We ran DFT-r2SCAN on RuCu (P4/nmm) and found that its atomic volume is 13 Å^3/atom.

When CuAu-ordered copper indium telluride (No. 115) is calculated with MS0, the atomic volume is 30 Å^3/atom. In experiments on CuInTe2 (I-42d), the volume is 29.33 Å³/atom (diffraction).

When cubic Mn3CrRu4 (No. 229) is calculated with AM05, the atomic volume is 13 Å^3/atom.

When PtB (I4/mmm) is calculated with DFT-HSE06, the atomic volume is 14 Å^3/atom. In experiments on PtB (P63/mmc), the volume is 9.91 Å³/atom (diffraction).

When trigonal Sn6SiC (No. 156) (+1.5% (0001) biaxial strain) is calculated with DFT-HSE06, the atomic volume is 29 Å^3/atom.

We ran DFT-PBEsol on tetragonal tantalum phosphide (No. 109) and found that its atomic volume is 15 Å^3/atom.

We ran rigid-ion Morse (force field) on tetragonal Mg2ZnO3 (No. 139) (uniaxially strained by +1.6% along [001]) and found that its atomic volume is 9 Å^3/atom.

We ran DFT-PBEsol on orthorhombic SrFeCoSi2 (No. 22) and found that its atomic volume is 16 Å^3/atom.

When MgSn2Se3 (P-3m1) is calculated with PET-OMAD-S (machine-learned potential), the atomic volume is 24 Å^3/atom.

When Y2InP (R-3m) is calculated with DFT-PBEsol, the atomic volume is 25 Å^3/atom.

When BaZrSb2O8 (P-3m1) is calculated with DFT-PBEsol, the atomic volume is 18 Å^3/atom.

When tetragonal Co4Ni5 (No. 139) is calculated with DFT-HSE06, the atomic volume is 12 Å^3/atom.

When matlockite (PbFCl) (No. 129) is calculated with DFT-PBEsol, the atomic volume is 20 Å^3/atom. As measured, it has a volume of 20.40 Å³/atom (diffraction).

When monoclinic Sr3STe2 (No. 12) is calculated with MACE-MPA-0 (machine-learned potential), the atomic volume is 34 Å^3/atom.

When monoclinic Ti4CO (No. 10) is calculated with DFT-HSE06, the atomic volume is 12 Å^3/atom.

We ran DFT (LDA) on Si (Cmmm) and found that its atomic volume is 15 Å^3/atom. Experiment gives Si (Fd-3m) a volume of 20.02 Å³/atom (diffraction).

We ran HSEsol on Cu3PtNi2 (P3m1) and found that its atomic volume is 12 Å^3/atom.

When zircon-type ScVO4 (I41/amd) is calculated with vdW-DF-cx, the atomic volume is 12 Å^3/atom. Experiment gives it a volume of 11.72 Å³/atom (diffraction).

When orthorhombic ordered AlP0.5As0.5 (No. 26) (under an applied pressure of 2 GPa) is calculated with GFN1-xTB (tight binding), the atomic volume is 21 Å^3/atom.

When orthorhombic ordered HgS0.75Te0.25 (No. 38) is calculated with OFR2, the atomic volume is 28 Å^3/atom.

We ran DFT (LDA) on tetragonal magnesium ditelluride (No. 140) and found that its atomic volume is 26 Å^3/atom. Experimentally, MgTe2 (Pa-3) has a volume of 28.89 Å³/atom (diffraction).

When Sc3Al (Pm-3m) is calculated with SevenNet-0 (machine-learned potential), the atomic volume is 22 Å^3/atom.

When monoclinic TaNb2W3 (No. 10) is calculated with SevenNet-l3i5 (machine-learned potential), the atomic volume is 17 Å^3/atom.

We ran EAM (force field) on tetragonal FePdPt2 (No. 123) (uniaxially strained by +0.75% along [110]) and found that its atomic volume is 14 Å^3/atom.

When trigonal TiTa2W3N6 (No. 156) is calculated with r2SCAN+D3(BJ), the atomic volume is 10 Å^3/atom.

We ran rVV10+SOC on MgTlBiCl6 (P312) (remark: doubtful: it relaxed to a cell whose proportions differ from the given one's by over 8%) and found that its atomic volume is 30 Å^3/atom.

When trigonal Ga5In3N6As2 (No. 156) is calculated with DFT-r2SCAN, the atomic volume is 16 Å^3/atom.

When Ca3WO6 (C2/m) is calculated with PET-MAD-S 1.6+D3(BJ) (machine-learned potential), the atomic volume is 13 Å^3/atom. As measured, Ca3WO6 (P21/c) has a volume of 12.91 Å³/atom (diffraction).

When cubic Sr6ZrO8 (No. 225) (uniaxially strained by +4.5% along [111]) is calculated with DFT-PBEsol, the atomic volume is 17 Å^3/atom.

We ran DFT-PBEsol on monoclinic Cd2HgSe2Te (No. 8) and found that its atomic volume is 30 Å^3/atom.

When tetragonal In2GaP3 (No. 119) (under an applied pressure of 4 GPa) is calculated with DFT-r2SCAN, the atomic volume is 23 Å^3/atom.

When trigonal NaLiTiF6 (No. 149) is calculated with r2SCAN+D3(BJ)-ATM, the atomic volume is 11 Å^3/atom.